## MgCdZnO3 (#8), +1.5% isotropic strain within the (001) plane
r²SCAN results
longest center-to-vertex distance in the Mg coordination polyhedron: 2.032 Å
perpendicular strain ε⊥ along the (001) normal: -1.825 %

## LaScAl2N4 (#166)
PET-OMat-S (machine-learned potential) results
B0: 173 GPa

## In2AlAs2Sb (#156), at 2 gigapascals
r²SCAN results
volumetric change: -3.324 %

## CdZn3S4 (Amm2)
GGA-PBEsol results
volume per atom: 20.6 Å³/atom

## cubic CsPbF3 (#221), -1% isotropic strain within the (001) plane
WC results
volume per atom: 22.3 Å³/atom
lab value: unstrained CsPbF3 (Pm-3m): volume = 22.12 Å³/atom (diffraction)

## WMo3 (#65), uniaxial strain ε = -3% along [010]
PET-OMAD-S (machine-learned potential) results
volume per atom: 15.3 Å³/atom

## K5LiSe3 (#189), at 2 gigapascals
HSE06@PBE results
calculated direct gap Eg,dir: 2.314 eV

## Mn4InAlB4 (#65), under +0.75% shear between [001] and [100]
GGA-PBEsol results
calculated energy band gap: 0.00 eV